Simulation summary

tin zinc selenide (SnZnSe2) (R3m, #160)
functional: rev-vdW-DF2
density: 5.162 g/cm³
mean distance to the nearest neighbour: 2.561 Å
lattice constant a: 3.988 Å
mean distance from the Se site to its 3 nearest neighbours: 2.561 Å

CrSi2-type TaGe2, +1.5% shear deformation between [0001] and [1-100]
functional: r²SCAN
mean distance to the nearest neighbour: 2.656 Å
shortest distance from Ta to its first shell of neighbours: 2.664 Å
longest distance from Ta to its first shell of neighbours: 2.895 Å

tin tungsten selenide (SnW2Se6) (C2/m, #12)
functional: r²SCAN+rVV10
lowest optical phonon at the zone centre (negative if imaginary): 60.98 cm⁻¹

Sc-Hf-Zr compound ScHfZr2 (Cmmm, #65)
functional: WC
density of states within about 0.2 eV of the Fermi level: 1.426 states/eV per atom
mean Fermi velocity: 3.614 10⁵ m/s

Cu2Si (Cmcm)
functional: PET-MAD-S 1.6 (machine-learned potential)
volume: 11.9 Å³/atom

antifluorite Li2O, under uniaxial strain of +0.8% in the [110] direction
functional: GGA-PBEsol
volume: 8.0 Å³/atom
observed: unstrained Li2O (Fm-3m): volume 8.23 Å³/atom (diffraction)

ZrTiPd (P4/nmm), +0.8% biaxial strain in the (001) plane
functional: MACE-MPA-0 (machine-learned potential)
remark: without LO-TO splitting
top optical phonon: 267 cm-1

AcLaTl2Se2S2 (P2/m)
functional: r²SCAN-L
volume: 31.9 Å³/atom